Calculated properties

SnO (P212121, orthorhombic); r2SCAN; gap slope with pressure: -267 meV/GPa; computed gap slope with log volume: 6.53 eV; computed least direct gap slope with log volume: 6.53 eV; hydrostatic bulk modulus: 24.5 GPa; vs lab value: SnO (P4/nmm): bulk modulus 35 GPa (powder, energy-dispersive X-ray diffraction under pressure)
PtC10N2H8Cl4 (P-1, triclinic); r2SCAN+rVV10; gap slope with pressure: -27.8 meV/GPa; computed gap slope with log volume: 0.38 eV; computed least direct gap slope with log volume: 0.02 eV; hydrostatic bulk modulus: 13.6 GPa